When Au substituting for Pb in PbSe2 (I4/mcm) (1 in 8) is calculated with PBEsol, the calculated gap between filled and empty levels is 0.000 eV. When an In-for-Bi substitution (In_Bi) in Ba3ScBi2O9 (barium scandium bismuth oxide) (#164) (substituted fraction x = 1/4) is calculated with LDA (remark: doubtful: the average over energy may be far from the value at the Fermi level itself, and can even change the other way), the density of states within about 0.4 eV of the Fermi level is 0.226 states/eV per atom. When ordered AgAl0.5Ga0.5S0.5Se1.5 (#1) is calculated with WC (remark: doubtful: it includes the strain energy of another functional's geometry), the energy of mixing from Ag2Al2SSe3 and Ag2Ga2SSe3 in the C2 structure is 1.951 meV/atom. When intermetallic RuPdGaAl (#216) is calculated with PBEsol, the formation energy is -0.63 eV per atom. We ran PBEsol on bcc V and found that its calculated band gap is 0.00 eV. As measured, V (Im-3m) has a band gap of 0 eV (a metal, no gap). When a Hg-for-In substitution (Hg_In) in intermetallic Ag5InSn (#15) (substituted fraction x = 1/4) is calculated with LDA (remark: doubtful: it includes the strain energy of another functional's geometry), the substitution energy is 0.19 eV. When the (0001) surface of intermetallic Rh2Pd (#164) (slab thickness = 19.8 Å) is calculated with PBEsol, the work function is 5.42 eV. When BaNiZnAs2 (I-4m2) is calculated with HSE06 (remark: doubtful: it includes the strain energy of another functional's geometry), the formation energy is -0.65 eV per atom. When the (11-20) surface of ordered Hg0.25Zn0.75S0.75Te0.25 (#156) (slab thickness = 4.0 Å) is calculated with PBEsol, the electron affinity is 3.56 eV. We ran HSE06 on the (100) surface of intermetallic Ta3Mo (#12) (slab thickness = 9.2 Å) and found that its density of states within about 0.2 eV of the Fermi level is 0.703 states/eV per atom. When S substituting for Se in MgSeO4 (I-4) (1 in 8) is calculated with r2SCAN+rVV10 (remark: doubtful: it includes the strain energy of another functional's geometry), the substitution energy is -3.56 eV. We ran OFR2 on SnPtTe4 (P-1) and found that its density of states within about 0.4 eV of the Fermi level is 0.290 states/eV per atom. When intermetallic Mg3La4Co2 (#10) is calculated with HSE06 (remark: doubtful: it includes the strain energy of another functional's geometry), the formation energy is 0.02 eV per atom. We ran MACE-MPA-0 (machine-learned potential) on TiIn2 (Cmmm) and found that its volume is 20.4 Å³ per atom. When a Ca-for-Y substitution (Ca_Y) in Y2Rh3Ge (yttrium rhodium germanide) (#166) (substituted fraction x = 1/8) is calculated with WC, the density of states within about 0.4 eV of the Fermi level is 0.541 states/eV per atom. When the (110) surface of HfTi4MoN6 (hafnium titanium molybdenum nitride) (#12) (slab thickness = 8.6 Å) is calculated with SOGGA, the calculated band gap is 0.00 eV. When a neutral Se-on-Ag antisite in Ag4SnSe5 (I4/m) (40-atom cell) is calculated with HSE06, the density of states within about 0.4 eV of the Fermi level is 0.331 states/eV per atom. We ran rVV10 on Se substituting for S (site 6 of 8) in Hf2ZrTaS8 (Cm) (1 in 16) and found that its density of states within about 0.4 eV of the Fermi level is 0.304 states/eV per atom. We ran PBEsol on intermetallic Y2PdCuAl4 (#38) (remark: without LO-TO splitting) and found that its highest zone-center phonon frequency is 362 cm⁻¹. When Hg substituting for Cd (site 2 of 2) in Mg3Cd3Zn2Se8 (P-4) (1 in 6) is calculated with LDA (remark: doubtful: it includes the strain energy of another functional's geometry), the substitution energy is 0.70 eV. We ran PET-OMat-S (machine-learned potential) on intermetallic Cu3Ag4AuAl (#8) and found that its formation energy is -0.02 eV per atom. We ran HSE06 on intermetallic CoNiCu2 (#156) (remark: doubtful: it includes the strain energy of another functional's geometry) and found that its formation energy is 0.05 eV per atom. When Li2PbO3 (lithium lead oxide) (#15) is calculated with HSE06, the formation energy is -1.42 eV per atom. We ran PBEsol on Hf3SnN2 (hafnium tin nitride) (#194) and found that its density of states within about 0.4 eV of the Fermi level is 0.298 states/eV per atom.